compound, symmetry, case, method, remark, result, lab value
MoAl2, P4/mmm, -1.5% biaxial strain in the (001) plane, r2SCAN meta-GGA, -, "DOS within ~0.2 eV of EF 0.462 states/eV per atom; ⟨vF⟩ 4.628 10⁵ m/s; strain energy Es 5.673 meV atom⁻¹; average in-plane normal stress (+ tensile, − compressive) -3.238 GPa", -
VTiSi, No. 216, -, DFT (PBEsol), -, DOS within ~0.2 eV of EF 1.090 states/eV per atom; ⟨vF⟩ 3.211 10⁵ m/s; near-EF spin polarization -29.56 %; maximum spin magnetic moment on a single atom 2.210 μB; isotropically averaged Drude plasma energy 4.631 eV; (ρλ)_avg over directions 8.705 10⁻¹⁶ Ω m², -
NbRh3, No. 221, at the lattice parameters of HfRh3, DFT (PBEsol), -, DOS within ~0.2 eV of EF 0.584 states/eV per atom; ⟨vF⟩ 5.067 10⁵ m/s; isotropically averaged Drude plasma energy 5.564 eV; (ρλ)_avg over directions 9.449 10⁻¹⁶ Ω m², -
AuGaSe2, No. 156, -, DFT-LDA, -, DOS within ~0.2 eV of EF 0.279 states/eV per atom, -
rock-salt YS, No. 225, -, DFT (PBE), -, DOS within ~0.2 eV of EF 0.461 states/eV per atom; ⟨vF⟩ 8.624 10⁵ m/s; isotropic shear modulus μ (Hill approximation) 44.73 GPa; polycrystalline Young's modulus (Hill) 115.9 GPa; C11 232.2 GPa; C12 25.78 GPa, "shear modulus = 48.9 GPa (from the elastic constants, on a single crystal), Young's modulus = 125.5 GPa (single crystal, isotropic average of ultrasonic single-crystal elastic constants), C11 = 250 GPa, C12 = 20 GPa"
Ta4Ru2N3, No. 12, "(001) biaxial strain, ε = +1.5%", WC, -, DOS within ~0.2 eV of EF 0.581 states/eV per atom, -
ZrWC2, R-3m, -, DFT (PBE), -, DOS within ~0.2 eV of EF 0.293 states/eV per atom; ⟨vF⟩ 5.845 10⁵ m/s, -
LuNbSe4, -, "two-dimensional crystal, uniaxially strained in-plane by +1.5%, normal to a shortest lattice vector", PW91, -, DOS within ~0.2 eV of EF 0.153 states/eV per atom, -
bcc Fe, -, -, optB88-vdW, -, DOS within ~0.2 eV of EF 0.996 states/eV per atom; ⟨vF⟩ 4.032 10⁵ m/s; near-EF spin polarization 43.72 %; isotropic shear modulus μ (Hill approximation) 88.70 GPa; polycrystalline Young's modulus (Hill) 232.3 GPa; C11 296.1 GPa, "shear modulus = 81.6 GPa (293 K, soft), Young's modulus = 210 GPa (α, 293 K), C11 = 237 GPa (α, single crystal)"
SiGe, No. 119, -, DFT (PBE), -, DOS within ~0.2 eV of EF 0.363 states/eV per atom; ⟨vF⟩ 13.38 10⁵ m/s, -
AgBSi, No. 194, at a pressure of 7.5 GPa, DFT-LDA, -, DOS within ~0.2 eV of EF 0.146 states/eV per atom, -
Ti2Cl3I3, No. 6, -, vdW-DF-cx, doubtful, DOS within ~0.2 eV of EF 0.467 states/eV per atom, -
TiVO4, No. 119, "+2.4% (110) biaxial strain, out-of-plane dimension fixed", DFT (PBEsol), -, "DOS within ~0.2 eV of EF 0.556 states/eV per atom; near-EF spin polarization 93.69 %; maximum spin magnetic moment on a single atom 0.782 μB; strain energy Es 14.36 meV atom⁻¹; average in-plane normal stress (+ tensile, − compressive) 8.520 GPa", -
AgBi2, No. 191, -, DFT (PBE), -, DOS within ~0.2 eV of EF 0.454 states/eV per atom; ⟨vF⟩ 9.098 10⁵ m/s, -
Re2FeCu, No. 25, "-3.6% strain along [001], no Poisson relaxation", DFT (PBE), -, DOS within ~0.2 eV of EF 0.757 states/eV per atom; ⟨vF⟩ 3.789 10⁵ m/s; near-EF spin polarization -5.23 %; maximum spin magnetic moment on a single atom 1.510 μB; strain energy Es 26.11 meV atom⁻¹; σ_uniaxial (tensile > 0) -18.06 GPa, -
B2 AuZn, Pm-3m, -, PBE+D3(BJ), -, DOS within ~0.2 eV of EF 0.239 states/eV per atom; ⟨vF⟩ 14.48 10⁵ m/s; isotropic shear modulus μ (Hill approximation) 23.58 GPa; polycrystalline Young's modulus (Hill) 66.95 GPa; C11 144.4 GPa; C12 135.8 GPa, "C11 = 147.4 GPa (single crystal, experiment), C12 = 133.9 GPa (single crystal, experiment)"
Ti2S2Se, -, two-dimensional crystal, DFT (PBEsol), -, DOS within ~0.2 eV of EF 0.788 states/eV per atom, -
NiMn, R-3m, -, DFT (PBEsol), -, DOS within ~0.2 eV of EF 1.600 states/eV per atom; ⟨vF⟩ 2.898 10⁵ m/s, -
GeSbCl, No. 156, -, DFT (PBEsol), -, DOS within ~0.2 eV of EF 0.318 states/eV per atom; ⟨vF⟩ 4.467 10⁵ m/s, -
NaBaNbBiO6, F-43m, at 12 GPa, DFT (PBE), -, DOS within ~0.2 eV of EF 0.168 states/eV per atom, -
PbCdSe2, No. 8, -, rev-vdW-DF2, -, DOS within ~0.2 eV of EF 0.098 states/eV per atom, -
Ta4MoS10, -, two-dimensional crystal, r2SCAN meta-GGA, -, DOS within ~0.2 eV of EF 0.438 states/eV per atom, -
L12 YPt3, -, -, rSCAN, -, DOS within ~0.2 eV of EF 0.638 states/eV per atom; ⟨vF⟩ 4.312 10⁵ m/s, -
Ga2NP, No. 156, at the lattice parameters of Al2NP, PBE+D4, -, DOS within ~0.2 eV of EF 0.073 states/eV per atom, -